Computed values

Task: estimate the r2SCAN result for Sr2LuRuO6 double perovskite.
Answer: volume 13.3 Å³ per atom
In the lab, it shows a volume of 13.36 Å³/atom (diffraction).

Q: What does r2SCAN give for Li2SrAs2 [I4/mmm]?
A: The volume is 20.5 Å³ per atom.